DFT results

hybrid DFT (HSE06) run on InGeO₃ [P3̄1m, No. 162] finished: calculated minimum direct band gap = 3.34 eV
hybrid DFT (HSE06) run on tetragonal PrVO₄ [I4₁/amd, No. 141] (remark: 4f levels left out) finished: calculated minimum direct band gap = 4.53 eV [observed: band gap = 3.06 eV (optical absorption)]
r2SCANh run on Ga2AlN3 [Cmc21] finished: calculated minimum direct band gap = 3.98 eV, calculated electronic band gap Eg with SOC included = 3.98 eV, mass density = 5.26 g/cm3, signed distance to the hull of all other phases (positive above) = 1 meV atom⁻¹ [observed: Ga2AlN3 (alloy, P63mc): band gap = 4.09 eV (film, photoluminescence peak)]
DFT (r2SCAN) run on ordered Mg₀.₂Zn₀.₈Te [P3m1, No. 156] finished: calculated minimum direct band gap = 1.80 eV
hybrid DFT (HSE06) run on Cs₂LiLa(BO₃)₂ [Pbcm, No. 57] finished: calculated minimum direct band gap = 6.09 eV, calculated electronic band gap Eg with SOC included = 6.09 eV
r2SCAN+rVV10 run on PtSi₃P₂ [P1, No. 1] finished: calculated minimum direct band gap = 1.35 eV
hybrid DFT (HSE06) run on Sr₂MgTeO₆ [C2/m, No. 12] finished: calculated minimum direct band gap = 4.64 eV
hybrid DFT (HSE06) run on Cu₂BeGeSe₄ [I4̄2m, No. 121] finished: calculated minimum direct band gap = 0.88 eV, calculated electronic band gap Eg with SOC included = 0.75 eV, mass density = 5.33 g/cm3, signed distance to the hull of all other phases (positive above) = 24 meV atom⁻¹
HSEsol run on ordered Mg₀.₅Zn₀.₅Te₀.₂₅Se₀.₇₅ [C2, No. 5] finished: calculated minimum direct band gap = 2.69 eV, calculated electronic band gap Eg with SOC included = 2.51 eV, mass density = 4.42 g/cm3, signed distance to the hull of all other phases (positive above) = 52 meV atom⁻¹
hybrid DFT (HSE06) run on Rb₂HfO₃ [Pnma, No. 62] finished: calculated minimum direct band gap = 5.05 eV
hybrid DFT (HSE06) run on CuMnGaS₃ [Cm, No. 8] finished: calculated minimum direct band gap = 2.06 eV, calculated electronic band gap Eg with SOC included = 2.05 eV
hybrid DFT (HSE06) run on rutile-type FeF₂ finished: calculated minimum direct band gap = 3.86 eV
r2SCANh run on Th2N2S [P-3m1] finished: calculated minimum direct band gap = 2.61 eV, calculated electronic band gap Eg with SOC included = 2.31 eV, mass density = 8.98 g/cm3, signed distance to the hull of all other phases (positive above) = -300 meV atom⁻¹ [observed: density = 9.04 g/cm³ (Ce2O2S type, X-ray density, X-ray diffraction)]
hybrid DFT (HSE06) run on CsGdCdSe₃ [Cmcm, No. 63] finished: calculated minimum direct band gap = 3.07 eV [observed: band gap = 2.54 eV (single crystal, (001) face)]
r2SCANh run on LiNO₃ [R3̄c, No. 167] finished: calculated minimum direct band gap = 5.17 eV, mass density = 2.44 g/cm3, signed distance to the hull of all other phases (positive above) = -264 meV atom⁻¹ [observed: density = 2.38 g/cm³ (given as specific gravity)]
hybrid DFT (HSE06) run on α-BiFeO₃ finished: calculated minimum direct band gap = 3.57 eV, mass density = 8.27 g/cm3, signed distance to the hull of all other phases (positive above) = 25 meV atom⁻¹ [observed: density = 8.33 g/cm³ (rhombohedral R3c, powder, X-ray density, XRD Rietveld)]
hybrid DFT (HSE06) run on spinel Mg₂GeO₄ finished: calculated minimum direct band gap = 5.25 eV, mass density = 4.39 g/cm3, signed distance to the hull of all other phases (positive above) = -14 meV atom⁻¹ [observed: density = 4.389 g/cm³ (spinel, single crystal, 298 K); Mg2GeO4 (spinel, Fd-3m): optical gap = 5.1 eV (film, spectroscopic ellipsometry)]
DFT (r2SCAN) run on La2NiPtO6 [P21/c] finished: calculated minimum direct band gap = 1.96 eV, calculated electronic band gap Eg with SOC included = 1.76 eV
hybrid DFT (HSE06) run on ordered Mg₀.₇₅Cd₀.₂₅Se [P4̄3m, No. 215] finished: calculated minimum direct band gap = 2.99 eV
hybrid DFT (HSE06) run on Ca4TiN4 [P-1] finished: calculated minimum direct band gap = 2.62 eV
r2SCAN+rVV10 run on KLaNb₂O₇ [Amm2, No. 38] finished: calculated minimum direct band gap = 2.27 eV
hybrid DFT (HSE06) run on SrCu₂S₂ [I4₁/amd, No. 141] finished: calculated minimum direct band gap = 3.07 eV, calculated electronic band gap Eg with SOC included = 3.06 eV
hybrid DFT (HSE06) run on zircon-type TiSiO₄ finished: calculated minimum direct band gap = 4.52 eV, mass density = 4.04 g/cm3, signed distance to the hull of all other phases (positive above) = 162 meV atom⁻¹
hybrid DFT (HSE06) run on In₂SnS [I4̄2d, No. 122] finished: calculated minimum direct band gap = 0.23 eV